| formula | space group | lab value | method | formation energy [eV/atom] |
|---|---|---|---|---|
| Cs<sub>12</sub>Pd<sub>5</sub>C<sub>10</sub> | R-3, no. 148 | - | DFT-r2SCAN | 0.00 |
| Tl<sub>4</sub>Sr<sub>5</sub>O<sub>7</sub> | P2<sub>1</sub>/m, no. 11 | - | DFT-r2SCAN | -2.10 |
| IrPd<sub>2</sub>Pb<sub>6</sub> | I4/mcm, no. 140 | - | DFT-r2SCAN | -0.10 |
| Mn<sub>6</sub>Si<sub>2</sub>B | P-62m, no. 189 | - | DFT-r2SCAN | -0.30 |
| monoclinic MgFeSi₂N₄ | P2₁ | - | DFT-r2SCAN | -1.04 |
| SrCa<sub>2</sub>O<sub>3</sub> | I4/mmm, no. 139 | - | HSEsol | -2.98 |
| 1T-germanium disulfide | - | GeS2 (P21/c): formation enthalpy -125 kJ/mol (at 298 K, by fluorine bomb calorimetry) | optB86b-vdW | -0.27 |
| MgScO(BO<sub>3</sub>) | Pmc2<sub>1</sub>, no. 26 | - | DFT-r2SCAN | -3.21 |
| Ca2Al2Ge2Te | P63mc | - | DFT-r2SCAN | -0.84 |
| Mo2P3 | P-6m2 | - | DFT-r2SCAN | -0.61 |
| ZnGaPS | Pmn2<sub>1</sub>, no. 31 | - | DFT-r2SCAN | -0.72 |
| Zr<sub>7</sub>PtB<sub>8</sub>N<sub>2</sub> | P-6m2, no. 187 | - | DFT-r2SCAN | -1.20 |
| CaY<sub>6</sub>ThC<sub>10</sub> | P2/m, no. 10 | - | DFT-r2SCAN | -0.41 |
| K2Ba6CuTa3Nb6O30 | P2/m | - | DFT-r2SCAN | -3.02 |
| TlZnRhSe<sub>3</sub> | R3m, no. 160 | - | DFT-r2SCAN | -0.58 |
| Co<sub>5</sub>Si<sub>3</sub> | P6<sub>3</sub>/mcm, no. 193 | - | DFT-r2SCAN | -0.31 |